CaGa₆Li₃Ru₂ (R3m) / SOGGA / theoretical E_gap: 0.00 eV
Ag₂AuSn (P4/mmm) / r²SCAN / (ρλ)_ab: 9.430 10⁻¹⁶ Ω m² / ρλ product along [001]: 10.32 10⁻¹⁶ Ω m²
Ag₄ScZr₃ (I4mm) / MACE-MPA-0 (machine-learned potential) / G_Hill: 37.07 GPa / E_Hill: 98.67 GPa / elastic stiffness coefficient c11: 169.5 GPa / elastic stiffness coefficient c12: 46.98 GPa / elastic stiffness coefficient c13: 86.05 GPa / elastic stiffness coefficient c33: 105.3 GPa
Ga₆InP₇ (R3m), P = 6 GPa / HSE06 / theoretical E_gap: 1.78 eV
CdI2-type SiS2 (P-3m1) / PBEsol on HSE06 bands+SOC / 300 K electron mobility averaged over x, y and z: 95.06 cm2/V·s / μ_e,ab (300 K): 137.0 cm2/V·s / μ_e,∥c (300 K): 11.11 cm2/V·s / μ_p at 300 K (isotropic average): 48.30 cm2/V·s / basal-plane hole mobility at 300 K: 70.17 cm2/V·s / μ_h along c at 300 K: 4.573 cm2/V·s
CaGeIn (C2/m), lattice fixed to that of SrInGe / PBEsol / λ_e-ph: 0.596 / electron MFP at 300 K: 5.601 nm
AgAlAuY (F4̄3m) / WC / formation energy from the elements: -0.60 eV atom⁻¹
BInP₂ (Pmc2₁), lattice fixed to that of GaBP₂ / HSE06 / theoretical min. direct gap: 0.517 eV
Ga₂MgSrZn (I4̄m2), +0.75% biaxial strain parallel to (110) / r²SCAN / cell parameter a: 4.406 Å / length of lattice vector c: 11.40 Å / ρ: 4.755 g cm⁻³ / average nearest-neighbor distance ⟨d_NN⟩: 2.773 Å / distance from magnesium to the closest atom in its first coordination shell: 2.708 Å / longest Mg–neighbour distance in the first coordination sphere: 2.708 Å
HfAuCl6 (P-1) / LDA / average volume per atom: 22.8 Å3/atom
CSeY₂ (R3̄m) / vdW-DF3-opt1 / density of electronic states g(E) within roughly 0.4 eV on either side of the Fermi level: 0.127 states/eV per atom
wolframite-type InVO4 (P2/c), -0.75% biaxial strain in the (100) plane / r²SCAN (remark: without LO-TO splitting) / highest-frequency Γ mode without LO–TO splitting: 831 cm^-1; vs measured: unstrained InVO4 (Cmcm): highest zone-centre phonon 918 cm⁻¹ (Raman)
ReMoS3Te (P3m1), at 3 GPa / vdW-DF3-opt1 / density of electronic states g(E) within roughly 0.2 eV on either side of the Fermi level: 0.346 states/eV per atom
scandium monogermanide (Cmcm), +1.5% shear, axes [001] and [100] / PET-OMAD-S (machine-learned potential) / total energy per atom referenced to zero strain: 1.305 meV per atom / shearing stress (τ): 1.521 GPa
Ta2Nb2CN (P3m1) / PBEsol / compression modulus: 261 GPa
Cd8S3SeTe4 (P3m1) / r²SCAN / orientationally averaged effective hole mass (harmonic average): 0.257 m₀
orthorhombic lanthanum scandium oxide (Pnma), -0.8% biaxial strain parallel to (001) / r²SCAN / average volume per atom: 13.2 Å3/atom; vs measured: unstrained LaScO3 (Pnma): volume 13.31 Å³/atom (diffraction)
I₄InNaRb₂ (P2/m), +1.5% biaxial (100) strain at constant perpendicular cell length / HSE06 / theoretical min. direct gap: 3.640 eV
Ir₂MgSn₂ (P3̄m1) / SOGGA11 / average volume per atom: 19.2 Å3/atom
AlLuNi₄ (F4̄3m) / r²SCAN / average volume per atom: 13.1 Å3/atom
CaMgO₄Sr₂ (Cmmm) / rigid-ion Morse (force field) / average volume per atom: 14.7 Å3/atom
CaCu₄La (Imm2) / PET-OMat-S (machine-learned potential) / average volume per atom: 19.4 Å3/atom
Au₂CuPd₆Zn₃ (Cmmm), P = 5 GPa / r²SCAN / cell parameter a: 4.084 Å / b lattice parameter: 12.25 Å / length of lattice vector c: 6.814 Å / ρ: 12.59 g cm⁻³ / average nearest-neighbor distance ⟨d_NN⟩: 2.599 Å / distance from palladium to the closest atom in its first coordination shell: 2.547 Å
Al₄YZr (F4̄3m) / SOGGA / minimum optical phonon frequency ω_min at the Γ point (imaginary modes negative): 160.0 cm^-1